Computed values

We ran MACE-MPA-0 (machine-learned potential) on the hafnium tantalum titanium oxide HfTaTiO6 (Imm2) (remark: without LO-TO splitting) and found that its highest-frequency Γ mode without LO–TO splitting is 648 cm^-1.
We ran PBE+D3(BJ) on the indium gallium selenide InGaSe2 (R3m) (under biaxial strain of +1% in the (0001) plane) (remark: without LO-TO splitting) and found that its highest-frequency Γ mode without LO–TO splitting is 263 cm^-1.
When TiSi2O6 (C2) (under biaxial strain of +1% in the (100) plane) is calculated with r²SCAN (remark: without LO-TO splitting), the highest-frequency Γ mode without LO–TO splitting is 1116 cm^-1.
In the lab, InN (F-43m) shows a highest zone-centre phonon of 457 cm⁻¹ (film, Raman scattering). We ran GGA-PBE on rock-salt InN (Fm-3m) (cell parameters taken from HfN) (remark: without LO-TO splitting) and found that its highest-frequency Γ mode without LO–TO splitting is 363 cm^-1.
When Zn2SeTe (R3m) is calculated with DFT-LDA (remark: without LO-TO splitting), the highest-frequency Γ mode without LO–TO splitting is 231 cm^-1.
We ran MACE-MPA-0 (machine-learned potential) on the barium strontium niobium oxide BaSrNb2O6 (P4/mmm) (remark: without LO-TO splitting) and found that its highest-frequency Γ mode without LO–TO splitting is 557 cm^-1.
When the La-Au compound LaAu (Cmcm) (under biaxial strain of +0.5% in the (001) plane) is calculated with r²SCAN (remark: without LO-TO splitting), the highest-frequency Γ mode without LO–TO splitting is 120 cm^-1.
When the Pt-Zn-Al compound Pt6ZnAl (P4/mmm) is calculated with MACE-MPA-0 (machine-learned potential) (remark: without LO-TO splitting), the highest-frequency Γ mode without LO–TO splitting is 196 cm^-1.
We ran PBE+D3(BJ) on 1T-PtSe2 (under biaxial strain of -0.75% in the (0001) plane) (remark: without LO-TO splitting) and found that its highest-frequency Γ mode without LO–TO splitting is 218 cm^-1.
We ran GGA-PBE on ZrHfO4 (I-4m2) (on the lattice of ZrTiO4) (remark: doubtful; without LO-TO splitting) and found that its highest-frequency Γ mode without LO–TO splitting is 720 cm^-1.
We ran r²SCAN on Sr2CaGa3Sn3H3 (R3) (cell parameters taken from Sr2CaGa3Ge3H3) (remark: without LO-TO splitting) and found that its highest-frequency Γ mode without LO–TO splitting is 1343 cm^-1.
We ran r2SCAN+rVV10 on Al3P2As (P3m1) (remark: without LO-TO splitting) and found that its highest-frequency Γ mode without LO–TO splitting is 448 cm^-1.
When TiCr2NbO8 (Cmmm) is calculated with PET-OMat-S (machine-learned potential) (remark: without LO-TO splitting), the highest-frequency Γ mode without LO–TO splitting is 755 cm^-1.
We ran SevenNet-0 (machine-learned potential) on the manganese bismuth tin oxide MnBi2SnO6 (Cm) (remark: without LO-TO splitting) and found that its highest-frequency Γ mode without LO–TO splitting is 585 cm^-1.
When a 2D sheet of WSeTe (+1.6% in-plane biaxial strain) is calculated with SevenNet-l3i5 (machine-learned potential) (remark: without LO-TO splitting), the highest-frequency Γ mode without LO–TO splitting is 264 cm^-1.
We ran SevenNet-l3i5 (machine-learned potential) on the sodium lithium tantalum oxide NaLiTa2O6 (R3) (remark: without LO-TO splitting) and found that its highest-frequency Γ mode without LO–TO splitting is 904 cm^-1.
We ran MACE-MPA-0 (machine-learned potential) on merenskyite (PdTe2) (+1% [1-100] uniaxial strain) (remark: without LO-TO splitting) and found that its highest-frequency Γ mode without LO–TO splitting is 153 cm^-1.
We ran GGA-PBEsol on InB3P4 (P-43m) (remark: without LO-TO splitting) and found that its highest-frequency Γ mode without LO–TO splitting is 644 cm^-1.
When Al2PSb (R3m) (-1.6% biaxial strain in the (11-20) plane) is calculated with PET-OMAD-S (machine-learned potential) (remark: without LO-TO splitting), the highest-frequency Γ mode without LO–TO splitting is 424 cm^-1.
When hexagonal CdSe (+3% [11-20] uniaxial strain) is calculated with Stillinger-Weber (force field) (remark: without LO-TO splitting), the highest-frequency Γ mode without LO–TO splitting is 257 cm^-1.
When NbMoSe3S (P3m1) is calculated with GFN1-xTB (tight binding) (remark: without LO-TO splitting), the highest-frequency Γ mode without LO–TO splitting is 320 cm^-1.
We ran PET-MAD-S 1.6 (machine-learned potential) on the potassium aluminum fluoride KAlF4 (I-4m2) (remark: without LO-TO splitting) and found that its highest-frequency Γ mode without LO–TO splitting is 787 cm^-1.
We ran PET-OMat-S (machine-learned potential) on KIrMnAs2 (I-4m2) (remark: without LO-TO splitting) and found that its highest-frequency Γ mode without LO–TO splitting is 258 cm^-1.
When the manganese aluminum boride MnAl2B6 (C2/m) is calculated with MACE-MPA-0 (machine-learned potential) (remark: without LO-TO splitting), the highest-frequency Γ mode without LO–TO splitting is 800 cm^-1.